DFT results

Formula  Space group  System  Functional  Remark  Result  expt.
Cs2LiVI6  P-3m1  -  r2SCAN+rVV10  the magnetic order is undecided  largest atomic magnetic moment 1.95 Bohr magnetons; μ_0M_s 0.00 T  -
rhombohedral HgIn2SeS3  #166  -  r2SCAN+rVV10  -  average volume per atom 24 A^3/atom  -
monoclinic Cs2AuO2I  #11  -  r²SCAN  -  formation enthalpy -1.2 eV/atom  -
ZnGaBS4  I-4  -  r2SCANh  -  calculated electronic band gap 3.7 eV  -
orthorhombic TaNiPt  #57  temperature: 1600  PET-MAD  -  CTE anisotropy Δα (max − min over a, b and c) between 300 K and 1600 K, from MD using a universal MLIP 2.9 ppm/°C  -
tetragonal LaMn2GeSi  #107  -  r²SCAN  -  ρ 6.09 g/cm^3; energy relative to the most stable decomposition products 2 meV atom⁻¹; cohesive energy of the solid 4.43 eV/atom; density of states at the Fermi level 0.57 per eV per atom  -
trigonal TiVW2C4  #164  -  r²SCAN  -  average volume per atom 10 A^3/atom  -
monoclinic LaTiO3Se  #12  -  GGA-PBE  -  formation enthalpy -2.8 eV/atom  -
orthorhombic Li3AlSiO5  #33  -  r²SCAN  -  formation enthalpy -2.8 eV/atom  -
tetragonal MnPb8O  #129  -  r²SCAN  -  ρ 10.28 g/cm^3; energy relative to the most stable decomposition products 101 meV atom⁻¹; cohesive energy of the solid 3.14 eV/atom; density of states at the Fermi level 0.50 per eV per atom  -
monoclinic KPrGeSe4  #4  -  r²SCAN  -  average volume per atom 30 A^3/atom  volume = 29.20 Å³/atom (298 K, diffraction)
ThS2O7(SO4)  C2  -  r2SCAN+rVV10  -  formation enthalpy -2.0 eV/atom  -
triclinic NiFeO2F  #2  -  r2SCAN+rVV10  -  net magnetization 0.6 μB per atom  -
rhombohedral Ba2TiO3(TeO3)  #146  -  r²SCAN  -  net magnetization 0.0 μB per atom  -
trigonal CaSi5P5F2  #164  -  r2SCAN+rVV10  -  modulus of rigidity (G) 31 GPa; Young's modulus of elasticity 75 GPa  -
orthorhombic AlSeI  #31  -  HSE06  -  calculated electronic band gap 2.7 eV  -